In experiments on TiNi (P21/m), the volume is 13.73 Å³/atom (diffraction).
Q: What does r2SCAN give for intermetallic TiNi in Pnma, #62?
A: The cell volume per atom is 13.5 Å^3/atom.

When YAlO3 (Pnma) is measured, the density is 5.37 g/cm³ (298 K, Ce-activated).
Task: estimate the r2SCAN result for the yttrium aluminum oxide YAlO₃ in Pbcm, #57.
Answer: mass per unit volume 5.37 g cm⁻³ and E_hull (compound itself excluded from the hull) 17 meV/atom

Task: estimate the r2SCAN result for RbAgHfSeS₂ in P2₁/m, #11.
Answer: r2SCAN electronic dielectric constant 5.87

Task: estimate the r2SCAN result for intermetallic NiPd₅ in P4/mmm, #123.
Answer: net spin moment 0.45 μB/atom

Q: What does HSE06 give for Li₃ZnGa₂AlS₇ in P1, #1?
A: The calculated bandgap is 3.91 eV.

Task: estimate the r2SCAN+D3 result for TiS3 in P21/m.
Answer: formation energy per atom -1.15 eV/atom

Q: What does r2SCAN give for Sr₃(BO₃)₂ in R3̄c, #167?
A: The mass per unit volume is 4.26 g cm⁻³ and the cohesive energy of the solid is 6.26 eV/atom.

Task: estimate the r2SCAN result for YCu₆O₈Cl in Fm3̄m, #225.
Answer: cell volume per atom 12.1 Å^3/atom

Task: estimate the r2SCAN+rVV10 result for a (111) slab of potassium gallium tin antimonide K₂Ga₆Sn₇Sb₄ in F4̄3m, #216.
Answer: γ_surf 0.59 J/m^2

Q: What does HSE06+D3 give for Cd(HF)F₂·H₂O in Cmc2₁, #36?
A: The net spin moment is 0.00 μB/atom.

Q: What does r2SCAN+rVV10 give for the NaB₃C₂N₂(010) surface in Pm, #6?
A: The γ_surf is 0.32 J/m^2.

Task: estimate the r2SCAN result for intermetallic GdNi₄Al in Cmmm, #65.
Answer: maximum magnetic moment on an individual atom 7.04 μ_B, μ_0M 0.99 T, absolute value of the spin polarization at E_F 22 % and energy gain of the FM state over the most stable alternative spin configuration 6 meV per magnetic atom

Task: estimate the r2SCAN result for HgAl8B14 in P-6m2.
Answer: compression modulus 154 GPa

Q: What does r2SCAN give for the silver palladium oxide AgPd₇O₁₂ in P2/m, #10?
A: The elastic shear modulus is 55 GPa and the elastic modulus is 150 GPa.

Q: What does r2SCAN give for the Hf₈CN₄(011̄2) surface in R3̄m, #166?
A: The F adsorption energy (r2SCAN) is -2.74 eV.

As measured, TlAgI2 (I4/mcm) has a volume of 33.30 Å³/atom (diffraction).
Task: estimate the r2SCAN result for the thallium silver iodide TlAgI₂ in I4/mcm, #140.
Answer: cell volume per atom 34.4 Å^3/atom